Task: estimate the RPBE result for a Vac_Sn^{0} center in SnGeSeTe (#160) (periodic cell with 28 atoms).
Answer: calculated largest energy gap near the Fermi level 0.454 eV and calculated energy gap between occupied and unoccupied states 0.000 eV

Q: What does DFT-PBEsol give for Hg substituting for Al in ScZnAlO4 (R3m) (1 in 4) (remark: doubtful: the moment doesn't fit the electron count, so bands are partly filled on this k-mesh)?
A: The net μ_spin per cell is 0.861 μ_B and the maximum site-projected spin moment is 0.177 μ_B.

Q: What does DFT-PBEsol give for a (11-20) slab of potassium yttrium tetrafluoride (KYF4) (#166) (4.0 Å thick film)?
A: The VBM depth below vacuum is 7.9 eV.

Q: What does r2SCAN+rVV10 give for Ta substituting for Mo in 3R-MoS2 (R3m) (1 in 12)?
A: The calculated largest energy gap near the Fermi level is 0.766 eV and the calculated energy gap between occupied and unoccupied states is 0.000 eV.

Task: estimate the DFT (LDA) result for a (0 1 0) slab of Al2GaP2As (#44) (3.9 Å thick film).
Answer: EA 3.9 eV

Q: What does DFT (LDA) give for RuMnO3 (#161) (remark: doubtful: it includes the strain energy of another functional's geometry)?
A: The formation energy is -1.5 eV/atom.

Task: estimate the MACE-MPA-0 (machine-learned potential) result for copper chromium diselenide (CuCrSe2) (#160).
Answer: atomic volume 20 Å3/atom
Experiment gives it a volume of 18.89 Å³/atom (diffraction).

Task: estimate the DFT (LDA) result for SnGe2S3Se3 (P31m) (remark: doubtful: the gap is so narrow that the bands may be crossed or inverted).
Answer: calculated smallest direct gap 0.556 eV

Q: What does DFT-PBEsol give for a (0 1 0) slab of Mo2W (#12) (8.9 Å thick film)?
A: The work function φ is 4.8 eV.

Task: estimate the DFT-r2SCAN result for a Vac_Nb^{0} center in WNbB4 (#187) (periodic cell with 48 atoms).
Answer: electronic density of states near the Fermi level (within about 0.4 eV) 0.224 states/eV per atom

Q: What does DFT-r2SCAN give for a (0 0 1) slab of Ag2Mg (#71) (17.7 Å thick film)?
A: The electronic density of states near the Fermi level (within about 0.2 eV) is 0.292 states/eV per atom.

Task: estimate the DFT-PBE result for Sc2TaNbO8 (C222) (remark: doubtful: it includes the strain energy of another functional's geometry).
Answer: formation energy referenced to the I-4m2 phases of ScTaO4 and ScNbO4 0.342 meV per atom